Computed values

We ran r2SCAN on Ru2P2SeS (space group #2) (4 + 4 superlattice) and found that its cell volume per atom is 15.7 Å³ per atom. When RbKO2 (space group Aem2) (1 + 1 superlattice) is calculated with mBEEF, the cell volume per atom is 21.3 Å³ per atom. We ran rigid-ion Morse (force field) on SnSiO4 (space group Cmmm) and found that its cell volume per atom is 10.1 Å³ per atom. We ran SevenNet-l3i5 (machine-learned potential) on NdGa2Sb (space group #123) and found that its cell volume per atom is 23.8 Å³ per atom. When CaScCuSe3 (space group #11) is calculated with PBEsol, the cell volume per atom is 21.3 Å³ per atom. We ran PBEsol on Sr3MgSe2S2 (space group #99) (4 + 4 superlattice) and found that its cell volume per atom is 26.3 Å³ per atom. When ScCu4Sn (space group #216) is calculated with r2SCAN, the cell volume per atom is 14.6 Å³ per atom. When RbO (space group #64) is calculated with mBEEF, the cell volume per atom is 23.1 Å³ per atom. When Zn2Sn2Ge2P2BiAs (space group #1) (2 + 2 superlattice) is calculated with PET-MAD-S 1.6 (machine-learned potential), the cell volume per atom is 23.3 Å³ per atom. When BaPt2Ag2Au (space group #66) is calculated with PBEsol, the cell volume per atom is 20.3 Å³ per atom. We ran rev-vdW-DF2 on Ti2Al3Pt3 (space group #166) (1 + 1 superlattice) and found that its cell volume per atom is 15.2 Å³ per atom. When AgCu3Au3In (space group #187) (1 + 1 superlattice) is calculated with r2SCAN, the cell volume per atom is 15.9 Å³ per atom. We ran HSE06 on HfZrN (space group #10) and found that its cell volume per atom is 15.9 Å³ per atom. Experimentally, CrB (Cmcm) has a volume of 8.50 Å³/atom (diffraction). We ran PET-OMat-S (machine-learned potential) on CrB (space group Cmcm) and found that its cell volume per atom is 8.3 Å³ per atom. When Ta2Zr2In2AlGa (space group #99) (2 + 2 superlattice) is calculated with PBEsol, the cell volume per atom is 18.6 Å³ per atom. We ran HSE06 on MgAgP (space group P4/nmm) and found that its cell volume per atom is 17.7 Å³ per atom. We ran PBEsol on Fe6RuIr (space group #187) (1 + 1 superlattice) and found that its cell volume per atom is 10.8 Å³ per atom. When ScTiCuAl3 (space group P3m1) (1 + 1 superlattice) is calculated with PBEsol, the cell volume per atom is 16.2 Å³ per atom. When LaGaTeSe (space group #6) (4 + 4 superlattice) is calculated with MACE-MPA-0 (machine-learned potential), the cell volume per atom is 27.7 Å³ per atom. When ScTaIr2Sb2 (space group #31) is calculated with PET-MAD-S 1.6 (machine-learned potential), the cell volume per atom is 20.4 Å³ per atom. When IrAl5 (space group #123) is calculated with r2SCAN, the cell volume per atom is 15.3 Å³ per atom. We ran PET-OMat-S (machine-learned potential) on CdY3Al2 (space group P4/mmm) and found that its cell volume per atom is 24.4 Å³ per atom. When V2RuPt (space group #47) (2 + 2 superlattice) is calculated with SevenNet-l3i5 (machine-learned potential), the cell volume per atom is 14.0 Å³ per atom. We ran r2SCAN on YLu (space group #187) (3 + 3 superlattice) and found that its cell volume per atom is 31.3 Å³ per atom. We ran PBEsol on MnCoFe6Pd2Ni2 (space group #6) (2 + 2 superlattice) (remark: doubtful) and found that its cell volume per atom is 11.6 Å³ per atom. We ran rev-vdW-DF2 on TaSeS (space group #166) (4 + 4 superlattice) and found that its cell volume per atom is 20.9 Å³ per atom. Experiment gives PtAl2 (Fm-3m) a volume of 17.20 Å³/atom (diffraction). When fluorite-type PtAl2 is calculated with LDA, the cell volume per atom is 16.7 Å³ per atom. We ran PET-OMAD-S (machine-learned potential) on Cu3In (space group #139) and found that its cell volume per atom is 13.6 Å³ per atom. We ran PET-OMAD-S (machine-learned potential) on W6SnPb (space group Pm-3) (1 + 1 superlattice) and found that its cell volume per atom is 16.8 Å³ per atom. We ran PBEsol on Hf6MnInBi (space group #174) and found that its cell volume per atom is 20.6 Å³ per atom. When LaMn2 (space group Fd-3m) is calculated with LDA (remark: not the ground state), the cell volume per atom is 15.8 Å³ per atom. When LaAuSbBi (space group #25) is calculated with MACE-MPA-0 (machine-learned potential), the cell volume per atom is 27.6 Å³ per atom.